DFT results

zinc blende cadmium telluride (F-43m) by LDA => V/N 32.8 Å3/atom; vs experimental value: volume = 34.01 Å³/atom (diffraction)
Ag3Pt5 (R-3m) by EAM (force field) => V/N 15.1 Å3/atom
CaNiN (calcium nickel nitride) (P42/mmc) by r²SCAN => density of electronic states g(E) within roughly 0.2 eV on either side of the Fermi level 0.448 states/eV per atom, isotropically averaged Drude plasma energy 4.053 eV, ab-plane unscreened plasma frequency 4.931 eV, orientation-averaged ρλ product 14.00 10⁻¹⁶ Ω m², bulk resistivity × MFP, basal plane 9.464 10⁻¹⁶ Ω m²
Al2Sc2InN5 (Imm2) by PET-OMAD-S (machine-learned potential) => Voigt–Reuss–Hill shear modulus 59.45 GPa, Young's modulus E in the Hill approximation 158.6 GPa, max. Γ phonon freq. (computed cell) 700.2 1/cm, Poisson's ratio (Hill) 0.334, speed of sound (longitudinal, polycrystalline) 7.486 km/s, transverse elastic wave velocity in the polycrystal 3.737 km/s
CdSc2O (R3m) by mBEEF => density of electronic states g(E) within roughly 0.2 eV on either side of the Fermi level 0.641 states/eV per atom, mean magnitude of the group velocity on the Fermi surface 2.866 10⁵ m/s
W2AlNi (Pmm2), on the lattice of W2IrNi by LDA => density of electronic states g(E) within roughly 0.2 eV on either side of the Fermi level 0.887 states/eV per atom, mean magnitude of the group velocity on the Fermi surface 2.709 10⁵ m/s
TiSrP2O8 (P-3) by HSE => conduction-band effective mass 2.14 m₀
PdO2 (palladium dioxide) (Pa-3) by SCAN+rVV10 => density of electronic states g(E) within roughly 0.4 eV on either side of the Fermi level 0.676 states/eV per atom
Al2CS (P-4m2) by GGA-PBEsol => static εr 10.8
Bi2Mg2Sr (I4/mmm), +2% (001) biaxial strain by HSE => strain energy Es 5.812 meV per atom, mean in-plane stress σ∥ (positive = tensile) 1.443 GPa
Ba2H3Br (P-3m1) by r2SCAN+D3(BJ) => softest optical mode frequency at q = 0 (negative if unstable) 71.49 1/cm, mean clamped-ion dielectric constant 3.976, n_avg (long-wavelength limit, mean over directions) 1.994, linear birefringence (e-ray index minus o-ray index) -0.094
Mg2SiSe4 (I-42m) by PET-OMat-S (machine-learned potential) => Voigt–Reuss–Hill shear modulus 10.48 GPa, Young's modulus E in the Hill approximation 27.93 GPa, elastic constant C11 41.65 GPa, elastic constant C12 16.43 GPa, elastic constant C13 25.38 GPa, elastic constant C33 33.18 GPa
Hf4RhAu (P4/mmm) by GGA-PBEsol => elastic constant C33 192.7 GPa, elastic constant C44 82.84 GPa, isotropically averaged Drude plasma energy 3.846 eV, ab-plane unscreened plasma frequency 4.276 eV, c-axis Drude plasma frequency 2.792 eV, orientation-averaged ρλ product 15.56 10⁻¹⁶ Ω m²
Sr4SSe3 (R-3m) by GGA-PBEsol => V/N 28.9 Å3/atom
Cu3YSi2 (Cmmm) by PET-MAD-S 1.6 (machine-learned potential) => V/N 14.6 Å3/atom
ThZnN2 (Pmmn) by r²SCAN => directionally averaged hole effective mass (harmonic mean) 1.490 m₀
cubic lanthanum ferrite (Pm-3m) by BLYP => total magnetic moment per atom 0.62 Bohr magnetons per atom; vs experimental value: LaFeO3 (orthorhombic perovskite, Pnma): saturation moment per atom = 0.0088 μB (single crystal, in a saturating field, weak ferromagnetic moment of canted antiferromagnet, bulk)
Pb5S3Te2 (C2/m) by GGA-PBEsol => bulk modulus B 51 GPa
beta-manganese monoboride, -2% (100) biaxial strain by GGA-PBEsol => density of electronic states g(E) within roughly 0.2 eV on either side of the Fermi level 0.703 states/eV per atom, near-EF spin polarization 33.03 %, maximum site-projected spin moment 1.698 μ_B, strain energy Es 11.63 meV per atom, mean in-plane stress σ∥ (positive = tensile) -11.23 GPa
Ga2WTi5 (I4/mmm) by GGA-PBEsol (remark: doubtful: the average over energy may be far from the value at the Fermi level itself, and can even change the other way) => density of electronic states g(E) within roughly 0.2 eV on either side of the Fermi level 1.159 states/eV per atom
V2NbC (Cmcm) by HSE => density of electronic states g(E) within roughly 0.2 eV on either side of the Fermi level 0.281 states/eV per atom
Ti2Ge (P63/mmc) by r²SCAN => V/N 15.6 Å3/atom
PtCu2Ni (P4/mmm) by optB86b-vdW => ΔEf -0.07 eV per atom
TaBiBa2O6 (R-3), 5 GPa by PET-MAD-S 1.6 (machine-learned potential) => V/N 15.2 Å3/atom
Ge7Sn3 (Imm2) by PET-MAD-S 1.6 (machine-learned potential) => bulk modulus B 53 GPa
TeSnO4 (P213) by r²SCAN => V/N 17.0 Å3/atom
karelianite (vanadium sesquioxide), ε_[0001] = +1.6%, uniaxial by r²SCAN => average transverse strain -0.562 %
BaSrBiF (P4/nmm), on the lattice of BaCaBiF by r2SCAN+D3(BJ) => calculated minimum direct energy gap 0.935 eV
Ra4SbP3H4 (R3m) by r2SCAN+rVV10 => conduction-band effective mass 0.51 m₀
Ir2SnPb3 (Pn-3m), +4.5% shear strain between [001] and [110] by r²SCAN => nearest-neighbor distance averaged over all atoms 2.816 Å, minimum first-shell distance around Ir 2.809 Å, longest Ir–X distance (X = first-shell neighbor) 2.890 Å
CdTi2N (Cmcm) by GGA-PBEsol => V/N 13.8 Å3/atom
RbCsGeBr4 (I4mm), +2% (110) biaxial strain by GW (G0W0@r2SCAN) => calculated minimum direct energy gap 2.294 eV